First-principles data

When YGaAlN₃ (space group Cm) is calculated with r2SCAN, the computed band gap is 2.8 eV.

We ran vdW-DF-C09 on MoReSe₄ (space group P-6m2) and found that its computed band gap is 0.0 eV.

We ran LDA on Co4GeSi3 (space group R3) (+3.6% shear strain between [0001] and [11-20]) and found that its computed band gap is 0.0 eV.

We ran LDA (VWN) on rutile plumbic oxide (-3% strain applied along the [001] axis) and found that its computed band gap is 0.0 eV. Experiment gives unstrained PbO2 (β, P42/mnm) an optical gap of 1.7 eV.

When ordered In₀.₅Ga₀.₅As (space group Pm) is calculated with RPBE+D3, the computed band gap is 0.0 eV. In experiments on In0.5Ga0.5As (alloy, F-43m), the band gap is 0.81 eV.

When zinc-blende GaP (space group F-43m) (+2% uniaxial strain along [110], other dimensions held) is calculated with r2SCAN, the computed band gap is 1.7 eV. When unstrained GaP (zinc-blende, F-43m) is measured, the band gap is 2.3 eV (indirect).

When CdSbSnBr (space group Pmmn) is calculated with PBEsol+SOC, the computed band gap is 0.0 eV.

We ran BLYP on body-centered cubic elemental tantalum (+2.4% strain applied along the [110] axis) and found that its computed band gap is 0.0 eV. Experimentally, unstrained Ta (Im-3m) has a band gap of 0 eV (a metal, no gap).

When MgZn₂O₃ (space group R3) (at 5 GPa) is calculated with HSE06@PBE, the computed band gap is 3.4 eV. When MgZn2O3 (alloy, P63mc) is measured, the band gap is 3.99 eV (film, optical transmission).

When Cs6OBr4 (space group R-3c) is calculated with HSE06@PBE, the computed band gap is 3.2 eV.

When MoReS₂Se₂ (space group Cm) (under biaxial strain of +1.6% in the (100) plane, other dimensions fixed) is calculated with PBE+D3(BJ), the computed band gap is 0.0 eV.

We ran PBE+SOC on HfTiCN (space group P3m1) and found that its computed band gap is 0.0 eV.

We ran AM05 on Zr₄C₃N (space group R-3m) (-1.6% (10-10) biaxial strain) and found that its computed band gap is 0.0 eV.

When FeCo₃ (space group P4/mmm) (+2% (100) biaxial strain) is calculated with PBE, the computed band gap is 0.0 eV.

We ran PBEsol on Ag₂CuSn (space group P2₁/m) (+2% (001) biaxial strain) and found that its computed band gap is 0.0 eV.

When GeBiSbS4 (space group R3m) (+2% biaxial strain in the (0001) plane, other dimensions held) is calculated with revTPSS, the computed band gap is 0.1 eV.